| crystal | space group | system | measured | method | average volume per atom [A^3/atom] |
|---|---|---|---|---|---|
| trigonal VNbCN | P3m1 | -3% (0001) biaxial strain | - | SCAN | 9.3 |
| orthorhombic TiSSe | Imm2 | - | - | PBE+D3(BJ) | 19.7 |
| hexagonal titanium diselenide (TiSe$_2$) | P6$_3$/mmc | at 2 GPa | TiSe2 (P-3m1) at ambient pressure: volume 21.80 Å³/atom (diffraction) | GFN1-xTB (tight binding) | 18.7 |
| trigonal In$_2$BAs$_3$ | P3m1 | +1% (0001) biaxial strain | - | PET-OMAD-S (machine-learned potential) | 23.5 |
| rhombohedral InGa$_2$Al$_2$Sb$_5$ | R3m | -2% (0001) biaxial strain | - | PET-MAD-S 1.6 (machine-learned potential) | 29.5 |
| hexagonal LaYRh$_6$Al$_4$ | P6/mmm | - | - | DFT-PBE | 17.4 |
| orthorhombic NbWO$_4$ | Cmmm | +0.8% axial strain in the [010] direction | - | PET-OMAD-S (machine-learned potential) | 11.4 |
| monoclinic NbTi$_3$Si$_2$Ge$_2$ | Pm | +1.5% (001) biaxial strain | - | PET-MAD-S 1.6 (machine-learned potential) | 16.0 |
| hexagonal boron nitride | - | at 0.5 GPa | BN (P63/mmc) at ambient pressure: volume 9.04 Å³/atom (diffraction) | GFN1-xTB (tight binding) | 8.9 |
| monoclinic Mg$_3$Zn$_2$S$_3$Se$_2$ | Cm | - | - | PET-OMat-S (machine-learned potential) | 23.3 |
| tetragonal LiLaVO$_4$ | P4/nmm | AFM, alternating (100) planes | - | r²SCAN+rVV10 | 11.5 |
| HfNb4N5 | Immm | at 10 GPa | - | DFT-PBEsol | 10.4 |